Simulation summary

With PBEsol, we obtain for rhombohedral InGaScAlO6 in R3 (-0.5% strain applied along the [0001] axis) a strain energy of 0.163 meV/atom and a stress along the uniaxial loading direction (positive for tension) of -1.160 GPa.

Calculations on Ti in Im-3m with PBE yield a density of states within about 0.2 eV of the Fermi energy of 2.306 states/eV per atom and an average v_F of 2.955 10⁵ m/s.

Calculations on a 2D form of tungsten(IV) oxide with LDA yield a CBM depth below vacuum of 5.12 eV.

Calculations on monoclinic NbPtTe4 in P2/m (at 1.5 gigapascals) with r2SCAN+D3(BJ) yield a largest Te–ligand distance in the first coordination shell of 2.792 Å and a volume strain ε_V of -3.619 %.

With EAM (force field), we obtain for B2 PdAl a volume of 16.1 Å3/atom.

Calculations on CdI2-type MgBr2 in P-3m1 (-1% biaxial strain in the (0001) plane) with PBE+D3(BJ) (remark: without LO-TO splitting) yield an ω_max(Γ) of 311 cm⁻¹.

With PBE, we obtain for hexagonal ScBiO3 in P63/mmc a volume of 15.6 Å3/atom. When ScBiO3 (C2) is measured, the volume is 13.73 Å³/atom (diffraction).

With BLYP, we obtain for hexagonal trilithium nitride in P6/mmm (+1% strain applied along the [0001] axis) a strain energy of 0.465 meV/atom and a stress along the uniaxial loading direction (positive for tension) of 1.399 GPa.

Calculations on Ba2Mn2OSe2F2 in I4/mmm (spins ferromagnetic) with PBEsol yield a maximum local spin moment of 4.118 μB.

Calculations on hexagonal ordered W0.5Mo0.5Se2 in P-6m2 (+1.6% (0001) biaxial strain, out-of-plane dimension fixed) with LDA yield a directional harmonic mean hole mass ⟨1/m_h*⟩⁻¹ of 0.815 m0, a strain energy of 6.897 meV/atom and an average in-plane stress (tensile positive) of 3.714 GPa.

With PET-OMat-S (machine-learned potential), we obtain for cubic Ni2MnTl in Fm-3m a formation energy per atom of 0.15 eV/atom.

Calculations on rock-salt CdTe in Fm-3m (-4.5% biaxial strain in the (001) plane, other dimensions held) with r2SCAN yield a density of states within about 0.2 eV of the Fermi energy of 0.303 states/eV per atom, an average v_F of 5.817 10⁵ m/s, a strain energy of 55.54 meV/atom and an average in-plane stress (tensile positive) of -7.797 GPa.

Calculations on cubic Cu2CoGa in Fm-3m with PBEsol (remark: without LO-TO splitting) yield an ω_max(Γ) of 246 cm⁻¹.

With AM05, we obtain for RuNbO4 in Cmmm (+0.75% shear strain between [001] and [010]) a density of states within about 0.2 eV of the Fermi energy of 0.632 states/eV per atom, a spin polarization ratio near the Fermi energy of -39.59 % and a maximum local spin moment of 0.504 μB.

Calculations on hexagonal VPBr in P-6m2 (lattice parameters set to TaPBr values) with PBE+D3(BJ) yield a density of states within about 0.2 eV of the Fermi energy of 0.944 states/eV per atom.

With LDA, we obtain for orthorhombic TiTaSiGe in Pmmm (remark: doubtful: it includes the strain energy of another functional's geometry) a formation energy per atom of -0.40 eV/atom.

With MS2, we obtain for triclinic Sr2CrN3 in P-1 an electron band mass of 1.15 m0.

Calculations on a 2D form of Ge2PBr (biaxially strained in plane by +1%) with LDA yield a calculated electronic band gap of 1.13 eV.

Calculations on rhombohedral lanthanum iron oxide (non-spin-polarized) with WC yield a density of states within about 0.2 eV of the Fermi energy of 1.220 states/eV per atom.

Calculations on cubic Fe13Sn3 in Pm-3m with PBEsol yield a density of states within about 0.4 eV of the Fermi energy of 0.887 states/eV per atom, a spin polarization ratio near the Fermi energy of -25.46 % and a maximum local spin moment of 2.625 μB.

Calculations on trigonal Hf2N2Se in P-3m1 (lattice parameters set to Hf2N2S values) with r2SCAN yield a second-order elastic constant C13 of 131.2 GPa, a second-order elastic constant C33 of 340.7 GPa, a second-order elastic constant C44 of 129.5 GPa, a ν_VRH of 0.288, a longitudinal sound velocity v_l (polycrystalline) of 5.679 km s⁻¹ and a S-wave velocity of the polycrystalline material of 3.096 km s⁻¹.

Calculations on tetragonal lithium iron(II) phosphate in I-4 with RPBE yield a magnetization M of 0.57 Bohr magnetons per atom. When LiFePO4 (orthorhombic olivine, Pnma) is measured, the saturation moment per atom is 0.6286 μB (single crystal, in a saturating field, 5 K, pulsed-field magnetization).

Calculations on monoclinic CdC2Se2 in Pc with PBEsol+D3(BJ) (remark: doubtful: it includes the strain energy of another functional's geometry) yield a formation energy per atom of 0.88 eV/atom.

With PBE+D3, we obtain for orthorhombic Mg3Sn2O5 in Immm (remark: doubtful: it includes the strain energy of another functional's geometry) a formation energy per atom of -2.04 eV/atom.

Calculations on a 2D form of ordered W0.5Mo0.5S2 with LDA yield a CBM depth below vacuum of 4.17 eV.

With CHGNet 0.3.0 (machine-learned potential), we obtain for cubic stannic sulfide in Fd-3m (-0.5% isotropic strain within the (001) plane) a volume of 24.8 Å3/atom.

With PET-MAD-S 1.6 (machine-learned potential), we obtain for monoclinic HfVMoSi6 in P2 a minimum optical phonon frequency ω_min at the Γ point (imaginary modes negative) of 134.9 cm⁻¹.

Calculations on monoclinic PtNi2 in P21/m (non-spin-polarized) with r2SCAN yield a volume of 12.2 Å3/atom.

With PBE, we obtain for L10 FePd in P4/mmm (spins ferromagnetic) a magnetization M of 1.62 Bohr magnetons per atom. As measured, FePd (alloy, Fm-3m) has a saturation moment per atom of 1.685 μB (magnetic induction).

Calculations on hexagonal SrNi2Ag3 in P6/mmm with MACE-MPA-0 (machine-learned potential) yield a formation energy per atom of 0.02 eV/atom.

With SevenNet-0+D3(BJ) (machine-learned potential), we obtain for monoclinic ordered Hf0.5Ti0.5O2 in Cm a formation energy per atom of -3.31 eV/atom. As measured, HfTiO4 (orthorhombic alpha-PbO2 type, disordered, Pbcn) has a formation enthalpy of -2034 kJ/mol (powder, 298 K, oxide-melt solution calorimetry with tabulated oxide enthalpies).

With TPSS, we obtain for stannite-type Cu2HgSnSe4 (remark: doubtful: it includes the strain energy of another functional's geometry) a formation energy per atom of -0.22 eV/atom.